First-principles data

| Formula | Symmetry | Case | Theory | Remark | Result | experiment |
|---|---|---|---|---|---|---|
| In4SSe | C2/m, #12 | biaxially strained by +2% in the (001) plane, cell otherwise fixed | r2SCAN meta-GGA | without LO-TO splitting | highest Γ-point phonon frequency 160 cm-1 | - |
| Cu4TiTe4 | I-42m, #121 | P = 4 GPa | DFT (PBEsol) | - | wavenumber of the lowest-lying optical phonon at the Brillouin zone centre (negative if imaginary) 57.90 cm-1 | - |
| Zn2Sn2As3Sb | C2, #5 | -2.4% equibiaxial strain in (001) | SG4 | - | wavenumber of the lowest-lying optical phonon at the Brillouin zone centre (negative if imaginary) 43.29 cm-1 | - |
| PtRu3 | Pm-3m, #221 | - | DFT (PBEsol) | - | resistivity ρ at 300 K 8.2 μΩ cm | - |
| TaGaOCl4 | C2, #5 | - | r2SCAN+rVV10 | - | electron effective mass m* 1.13 m_0 | - |
| CsSn4Bi3 | P4/mmm, #123 | - | r2SCAN+SOC | - | density of states N(E) averaged over approximately EF ± 0.2 eV 0.431 states/eV per atom | - |
| In2AsSb | I-42d, #122 | - | MACE-MPA-0 (machine-learned potential) | - | heat of formation -0.17 eV per atom | - |
| CaCuP | P63/mmc | - | r2SCAN+D3(BJ) | - | density of states N(E) averaged over approximately EF ± 0.2 eV 0.102 states/eV per atom | - |
| MgTi2Zn | P4mm | - | HSE06 hybrid DFT | - | density of states N(E) averaged over approximately EF ± 0.2 eV 0.515 states/eV per atom; average Fermi velocity 4.214 10⁵ m/s | - |
| SnSbTe3 | P21/m, #11 | - | r2SCAN+rVV10 | - | wavenumber of the lowest-lying optical phonon at the Brillouin zone centre (negative if imaginary) 38.75 cm-1 | - |
| Zr4AuSnC2 | P-6m2, #187 | - | MACE-MPA-0 (machine-learned potential) | - | elastic constant C44 59.37 GPa; Hill-averaged Poisson ratio 0.301; polycrystalline longitudinal sound velocity 5.357 km/s; vt (polycrystal) 2.856 km/s; θD from elastic constants 364.9 K | - |
| SrCO3 | R3m | +2% uniaxial strain along [1-100], other dimensions held | DFT-LDA | - | one-third of the trace of the high-frequency dielectric tensor 2.878; direction-averaged n(0) 1.696 | unstrained SrCO3 (Pnma): refractive index 1.61 (at 589 nm) |
| YHfPt4Si2 | P-6m2, #187 | - | MS2 | doubtful: it includes the strain energy of another functional's geometry | heat of formation -0.99 eV per atom | - |
| FePt2Ni | P4/mmm, #123 | uniaxial [001] strain of -1.5% | MACE-MPA-0 (machine-learned potential) | - | cell volume per atom 13.7 A^3/atom | - |
| Hf2NbMo3 | R-3m, #166 | - | DFT (PBEsol) | - | in-plane ρ0 × λ (⊥ c) 11.58 10⁻¹⁶ Ω m²; ρλ figure of merit for c-axis transport 13.31 10⁻¹⁶ Ω m²; Hill-averaged Poisson ratio 0.341; polycrystalline longitudinal sound velocity 5.044 km/s; vt (polycrystal) 2.480 km/s; θD from elastic constants 316.7 K | - |
| Mg3BN3 | P63/m, #176 | - | r2SCAN+D3(BJ) | - | cell volume per atom 9.9 A^3/atom | Mg3BN3 (P63/mmc): volume 12.46 Å³/atom (diffraction) |
| Mg3ZnGe4As8 | P1, #1 | - | PET-OMat-S (machine-learned potential) | - | heat of formation -0.23 eV per atom | - |
| LuSc3Zn2In2 | I4mm, #107 | - | rev-vdW-DF2 | - | density of states N(E) averaged over approximately EF ± 0.4 eV 0.694 states/eV per atom | - |
| CsCl-type MgSc | - | - | DFT (PBEsol) | - | cell volume per atom 22.6 A^3/atom | - |
| Rb3AgTe | P63/m, #176 | in the Cs3AgTe lattice | optB88-vdW | doubtful | density of states N(E) averaged over approximately EF ± 0.2 eV 0.416 states/eV per atom | - |
| Zn3Ag | P-6m2, #187 | - | HISS | - | cell volume per atom 15.4 A^3/atom | - |
| La3CuNi | Cmcm, #63 | - | HSE06 hybrid DFT | - | density of states N(E) averaged over approximately EF ± 0.4 eV 0.860 states/eV per atom; highest zone-center phonon frequency of the computed cell 119.9 cm-1 | - |
| TiNb3Mo2C3 | P3m1, #156 | - | DFT (PBEsol) | - | density of states N(E) averaged over approximately EF ± 0.2 eV 0.525 states/eV per atom | - |
| I4BrF3 | Imm2, #44 | - | PBEsol+D3 | - | polycrystalline shear modulus in the Voigt-Reuss-Hill approximation 7.01 GPa; VRH-averaged elastic modulus E 18.99 GPa; highest zone-center phonon frequency of the computed cell 403.8 cm-1; Hill-averaged Poisson ratio 0.355; polycrystalline longitudinal sound velocity 2.467 km/s; vt (polycrystal) 1.169 km/s | - |